Simulation summary

Compound & Symmetry & Case & Method & Remark & Result & measured \\
\hline
AgLuO2 & R-3m & - & PBE & - & volume 14 Å³/atom & - \\
CdHgCl4 & C2/m, No. 12 & - & PET-MAD-S 1.6+D3(BJ) (machine-learned potential) & - & bulk modulus 25 GPa & - \\
ZrSi2O6 & C222, No. 21 & at 8 GPa & PBEsol & - & lattice constant a 5.089 Å; lattice constant b 9.452 Å; lattice constant c 5.907 Å; density 2.845 g/cm³; mean distance to the nearest neighbour 1.635 Å; shortest distance from Zr to its first shell of neighbours 1.924 Å & - \\
PdCuNiSn & F-43m, No. 216 & at 5 GPa & MS2 & - & density of states within about 0.2 eV of the Fermi level 0.479 states/eV per atom; mean Fermi velocity 7.302 10⁵ m/s & - \\
PbHgS2 & P3m1, No. 156 & - & r2SCAN & - & mean electron effective mass 0.20 m_e & - \\
Ga2SeS & P-6m2 & - & PBE+D3(BJ) & - & formation energy -0.6 eV/atom & - \\
CsNaCd8Sb6 & Pmmm, No. 47 & - & MACE-MPA-0 (machine-learned potential) & - & shear modulus (Hill average) 3.25 GPa; Young's modulus (Hill average) 9.26 GPa & - \\
In2B3N3As2 & R3m & at 6 GPa & r2SCAN+rVV10 & - & volume 12 Å³/atom & - \\
Sn6C5Ge & Pmm2, No. 25 & - & r2SCAN & - & formation energy 0.7 eV/atom & - \\
MgAgZnSi & F-43m & - & optB88-vdW & - & density of states within about 0.2 eV of the Fermi level 0.452 states/eV per atom; mean Fermi velocity 9.374 10⁵ m/s & - \\
In5P3As2 & Cm, No. 8 & - & PET-OMAD-S (machine-learned potential) & without LO-TO splitting & highest zone-center phonon frequency 322 cm-1 & - \\
chalcopyrite copper gallium selenide & I-42d, No. 122 & - & PBEsol & - & volume 22 Å³/atom & volume = 21.76 Å³/atom (293 K, diffraction) \\
silver copper sulfide & Cmcm, No. 63 & - & PBE & - & longest distance from Cu to its first shell of neighbours 2.311 Å & - \\
antiperovskite Y3TlC & Pm-3m, No. 221 & - & SCAN & - & calculated band gap 0.0 eV & - \\
zinc telluride & P6_422, No. 181 & (0001) in-plane biaxial strain of +0.75% & r2SCAN & - & energy relative to the unstrained cell 0.585 meV/atom; mean in-plane stress, positive in tension 0.689 GPa & - \\
Ga6AlP2As5 & Cm & -1% uniaxial strain along [100] & PBE & - & energy relative to the unstrained cell 0.640 meV/atom; uniaxial stress, positive in tension -0.828 GPa & - \\
Ni4GeSi3 & R3, No. 146 & ε_biax = -2.25% in the (10-10) plane, all other strains zero & PBE & - & density of states within about 0.2 eV of the Fermi level 0.335 states/eV per atom; energy relative to the unstrained cell 14.75 meV/atom; mean in-plane stress, positive in tension -9.238 GPa & - \\
SmNi10Si2 & P4/nmm, No. 129 & - & PBE & - & formation energy -0.4 eV/atom & - \\
TaNb3As2P2 & Cm, No. 8 & (010) in-plane biaxial strain of +0.75% & PET-OMat-S (machine-learned potential) & - & volume 17 Å³/atom & - \\
InGaNAs & R3m, No. 160 & - & MS2 & - & formation energy 0.2 eV/atom & - \\
Ba2TiNbO6 & P4/mmm, No. 123 & uniaxially strained by -1% along [100] & SevenNet-0 (machine-learned potential) & - & volume 14 Å³/atom & - \\
Mn3GaN & Pm-3m & +1.6% biaxial strain in the (001) plane, other dimensions held & PBEsol & - & density of states within about 0.2 eV of the Fermi level 0.713 states/eV per atom; spin polarisation near the Fermi level -29.76 %; largest spin moment on one atom 1.048 μB; energy relative to the unstrained cell 10.07 meV/atom; mean in-plane stress, positive in tension 9.442 GPa & unstrained Mn3GaN (cubic, Pm-3m): ordered moment = 2.34 μB (for Mn, 4.2 K) \\
WMo2N3 & Cmc2_1, No. 36 & at 7.5 GPa & PBEsol & - & density of states within about 0.4 eV of the Fermi level 0.442 states/eV per atom & - \\
Sc4InN5 & Immm & - & PET-OMat-S+D3(BJ) (machine-learned potential) & - & formation energy -1.7 eV/atom & - \\
Ba3MgNb2O9 & P-3m1 & at 7.5 GPa & PBEsol & - & mean electron effective mass 0.69 m_e & - \\
Li8SiGeO8 & Amm2, No. 38 & uniaxially strained by +0.8% along [010] & PET-OMAD-S (machine-learned potential) & - & volume 9 Å³/atom & - \\
wurtzite cadmium selenide & - & - & PBEsol0 & - & calculated smallest direct gap 1.926 eV & band gap = 1.75 eV (298 K) \\
Ge2SiN4 & R3m, No. 160 & ε_biax = +1.5% in the (0001) plane, all other strains zero & PET-OMat-S (machine-learned potential) & - & energy relative to the unstrained cell 8.096 meV/atom; mean in-plane stress, positive in tension 8.665 GPa & - \\
NaCuTe & P4/nmm, No. 129 & - & r2SCAN & without LO-TO splitting & highest zone-center phonon frequency 166 cm-1 & - \\
InGaSSe & - & 2D sheet, +1% uniaxial strain along the shortest lattice vector & PBEsol+D3(BJ) & - & hole mass (harmonic mean over directions) 0.274 m_e; energy relative to the unstrained cell 0.574 meV/atom; uniaxial stress, positive in tension 0.590 N/m & - \\
HfSSe & - & sheet, +1% biaxial strain in its plane & HSE06@PBE & - & calculated smallest direct gap 1.854 eV & - \\
La2ScGaO6 & Fm-3m, No. 225 & - & MACE-MPA-0 (machine-learned potential) & - & longitudinal speed of sound in a polycrystal 6.027 km/s; transverse speed of sound in a polycrystal 2.602 km/s; elastic Debye temperature 375.6 K & - \\